Mn4PZr9 [Cmcm] / GGA-PBE / volume 18.7 Å3/atom
zinc blende cadmium sulfide, (111) in-plane biaxial strain of -0.75% / PET-MAD-S 1.6+D3(BJ) (machine-learned potential) / volume 24.8 Å3/atom; vs observed: unstrained CdS (F-43m): volume = 24.81 Å³/atom (diffraction)
SnSi5 [P31m] / PET-OMat-S (machine-learned potential) / volume 22.6 Å3/atom
T2-B2SiV5, [110] axis strained uniaxially by -1% / PET-OMAD-S (machine-learned potential) / volume 10.9 Å3/atom; vs observed: unstrained B2SiV5 (I4/mcm): volume = 11.38 Å³/atom (diffraction)
B2 AuTi [Pm-3m] / GGA-PBEsol / volume 16.8 Å3/atom; vs observed: volume = 17.23 Å³/atom (diffraction)
Ho2KRbS4 [C2/m] / PET-OMat-S (machine-learned potential) / volume 26.7 Å3/atom
Na2NbO6Ta [P4/mmm], [100] axis strained uniaxially by -1.5% / GGA-PBEsol / volume 12.2 Å3/atom
TaNb3C4 [Pmm2] / GGA-PBE / volume 13.2 Å3/atom
CNb2Si [P4/mmm], (001) in-plane biaxial strain of +2% / MACE-MPA-0 (machine-learned potential) / volume 14.4 Å3/atom
Zr2Ta3C5 [R-3m] / GGA-PBEsol / volume 11.6 Å3/atom
S2Se2TeZn5 [R3m], (0001) in-plane biaxial strain of -0.8% / GGA-PBEsol / volume 21.9 Å3/atom
gallium arsenide (GaAs) [P63/mmc] / GGA-PBE / volume 19.8 Å3/atom; vs observed: GaAs (F-43m): volume = 22.59 Å³/atom (diffraction)
magnesium tantalate (MgTa2O6) [P-421m] / GGA-PBEsol / volume 11.5 Å3/atom; vs observed: MgTa2O6 (P42/mnm): volume = 11.38 Å³/atom (diffraction)
STa3Te7W [Pm] / r²SCAN+rVV10 / volume 25.7 Å3/atom
cubic PbTiO3 [Pm-3m] / GGA-PBE / volume 12.5 Å3/atom; vs observed: PbTiO3 (P4mm): volume = 12.66 Å³/atom (90 K, diffraction)
ordered Mg0.5Zn0.5F2 [Cmmm] / PET-OMAD-S (machine-learned potential) / volume 11.3 Å3/atom